Calculated properties

Co<sub>2</sub>LaAs<sub>2</sub> (No. 139) / DFT-PBE / mean atomic volume 17.4 A^3/atom [experiment: volume = 17.21 Å³/atom (298 K, diffraction)]
BiAg<sub>2</sub>O<sub>4</sub> (No. 88) / DFT-PBE / mean atomic volume 13.8 A^3/atom
Sr2TiVO6 (P4/mmm) / DFT-r2SCAN / mean atomic volume 11.6 A^3/atom
BeMn<sub>2</sub>P<sub>2</sub> (No. 72) / DFT-r2SCAN / mean atomic volume 16.7 A^3/atom
Co1 H6 Na4 (#229) / DFT-r2SCAN / mean atomic volume 13.2 A^3/atom
Cr<sub>3</sub>TeIBr<sub>6</sub> (No. 156) / r2SCAN+rVV10 / mean atomic volume 28.0 A^3/atom
BaInAl (P-6m2) / DFT-r2SCAN / mean atomic volume 33.8 A^3/atom
Sr2SeI2 (P-3m1) / vdW-DF3-opt2 / mean atomic volume 38.0 A^3/atom
YCaB<sub>8</sub> (No. 65) / DFT-PBE / mean atomic volume 10.3 A^3/atom
NbNiSi (Pnma) / DFT-PBE / mean atomic volume 13.6 A^3/atom
KFeF4 (Pm) / DFT-PBE / mean atomic volume 15.8 A^3/atom [experiment: KFeF4 (Pmn21): volume = 15.11 Å³/atom (diffraction)]
OsMnSb (No. 216) / DFT-r2SCAN / mean atomic volume 18.9 A^3/atom